Simulation summary

[r2SCAN] Mg3YTe4 in Cmmm: electronic DOS in a window of about ±0.2 eV centered on the Fermi energy = 0.364 states/eV per atom
[r2SCAN] MgZn6S6Se in R3m, +1% biaxial strain in the (0001) plane: harmonic mean of the directional hole effective masses = 0.477 m_0, strain energy = 1.778 meV per atom, average of the two in-plane principal stresses (tension taken as positive) = 1.466 GPa
[SCAN+rVV10] ordered LuTe0.5S0.5 in P63/mmc: computed electronic band gap = 0.0 eV
[PET-OMat-S (machine-learned potential)] ZrCu3S4 in P-43m: bulk elastic modulus = 36 GPa
[r2SCAN] BaMgZn2 in R3m: mean atomic volume = 27 A^3/atom
[PBEsol] Li4UO5 in I4/m: static k value = 16
[r2SCAN] Mo2Ga2C in P63/mmc: cell length a = 3.051 Å, c = 17.97 Å, theoretical density = 7.867 g/cc, average distance from each atom to its closest neighbor = 2.251 Å [observed: a = 3.031, c = 18.11 Å]
[r²SCAN+D3(BJ)] Mo2WVSe5Te3 in Pm, at 4.5 GPa: cell length a = 5.784 Å, lattice parameter b = 3.339 Å, c = 12.77 Å, theoretical density = 8.111 g/cc, average distance from each atom to its closest neighbor = 2.533 Å, shortest V–neighbor distance in the first coordination shell = 2.447 Å